{"formula": "Ag₂CuSn", "sg": "Pmm2, No. 25", "case": "-0.5% [001] uniaxial strain", "xc": "PET-OMat-S (machine-learned potential)", "V/N [A^3/atom]": 17.9}
{"formula": "TaGe", "sg": "F4̄3m, No. 216", "xc": "revTPSS", "V/N [A^3/atom]": 24.3}
{"formula": "cristobalite-type BPO₄", "sg": "I4̄, No. 82", "measured": "volume 10.38 Å³/atom (diffraction)", "xc": "PBEsol", "V/N [A^3/atom]": 10.7}
{"formula": "Mg₂SnO₄", "sg": "Pbam, No. 55", "xc": "rigid-ion Morse (force field)", "V/N [A^3/atom]": 11.2}